Computed values

formula & space group & functional & calculated minimum direct band gap [eV] & experiment \\
\hline
rock-salt rubidium fluoride & Fm$\bar{3}$m, cubic & GW (G0W0 from PBE) & 9.114 & band gap 10.3 eV \\
ferroelectric LiNbO3 & R3c & PBEsol & 3.500 & smallest direct gap 4.3 eV (single crystal, 298 K, direct transition) \\